First-principles data

hybrid DFT (HSE06) run on calcite-type indium borate finished: calculated min. direct gap = 5.19 eV
hybrid DFT (HSE06) run on Cs3IrF7 (P4/mbm) finished: calculated min. direct gap = 2.14 eV
hybrid DFT (HSE06) run on tetragonal HgInAlS4 (#82) finished: calculated min. direct gap = 2.59 eV
hybrid DFT (HSE06) run on ZnIn2SnO6 (Ibca) finished: calculated min. direct gap = 2.70 eV, calculated Eg (with SOC) = 2.70 eV, crystallographic density Dx = 6.86 g/cm³, decomposition energy (negative if stable) = 30 meV/atom
hybrid DFT (HSE06) run on half-Heusler HfNiSn (F-43m) finished: calculated min. direct gap = 1.49 eV, calculated Eg (with SOC) = 0.40 eV [experiment: band gap 0.22 eV (half-Heusler, approximate, undoped)]
DFT (r2SCAN) run on triclinic ScMoO4 (#2), non-spin-polarized finished: calculated min. direct gap = 1.01 eV
hybrid DFT (HSE06) run on α-silver gallium oxide finished: calculated min. direct gap = 3.47 eV [experiment: AgGaO2 (β, cristobalite structure, Pna21): band gap 2.18 eV]
B3LYP run on trigonal MgZn2As2 (#164) finished: calculated min. direct gap = 1.55 eV, crystallographic density Dx = 5.04 g/cm³, decomposition energy (negative if stable) = 50 meV/atom
hybrid DFT (HSE06) run on monoclinic Cu2ZnGeTe2S2 (#5) finished: calculated min. direct gap = 0.93 eV, calculated Eg (with SOC) = 0.73 eV
hybrid DFT (HSE06) run on monoclinic LiZr2(PO4)3 (lithium zirconium phosphate) (#14) finished: calculated min. direct gap = 6.36 eV
hybrid DFT (HSE06) run on rhombohedral Sr3PbNiO6 (#167) finished: calculated min. direct gap = 4.03 eV, calculated Eg (with SOC) = 3.76 eV
HSE06+D3 run on wurtzite AlN (P63mc) finished: calculated min. direct gap = 5.83 eV, crystallographic density Dx = 3.36 g/cm³ [experiment: band gap 6.05 eV (2H, direct), density 3.3 g/cm³ (ceramic, 99% purity)]
hybrid DFT (HSE06) run on orthorhombic Na2AgSb (#63) finished: calculated min. direct gap = 1.15 eV
hybrid DFT (HSE06) run on PdGeS (Pca21) finished: calculated min. direct gap = 0.97 eV
hybrid DFT (HSE06) run on rhombohedral MgMnTi2O6 (#146) finished: calculated min. direct gap = 3.40 eV
hybrid DFT (HSE06) run on monoclinic CdAl4O7 (#15) finished: calculated min. direct gap = 4.92 eV
hybrid DFT (HSE06) run on orthorhombic Ag2CuPS4 (#31) finished: calculated min. direct gap = 2.18 eV, calculated Eg (with SOC) = 2.18 eV
hybrid DFT (HSE06) run on Fe2B2O5 (P-1) finished: calculated min. direct gap = 3.62 eV [experiment: band gap 3.6 eV (absorption edge from diffuse reflectance)]
hybrid DFT (HSE06) run on tetragonal CuInGeSe4 (#82) finished: calculated min. direct gap = 1.58 eV, calculated Eg (with SOC) = 1.49 eV [experiment: CuInGeSe4 (tetragonal): band gap 1.23 eV]
hybrid DFT (HSE06) run on rhombohedral BaSr2V2O8 (#166) finished: calculated min. direct gap = 5.47 eV
DFT (r2SCAN) run on monoclinic Li2CuAlO4 (#10) finished: calculated min. direct gap = 1.31 eV
hybrid DFT (HSE06) run on orthorhombic CsSrP (#62) finished: calculated min. direct gap = 2.37 eV, calculated Eg (with SOC) = 2.31 eV
hybrid DFT (HSE06) run on rhombohedral CdInAsS (#160) finished: calculated min. direct gap = 0.92 eV
hybrid DFT (HSE06) run on monoclinic Ag5GeO4 (#14) finished: calculated min. direct gap = 1.88 eV, calculated Eg (with SOC) = 1.65 eV, crystallographic density Dx = 7.53 g/cm³, decomposition energy (negative if stable) = 18 meV/atom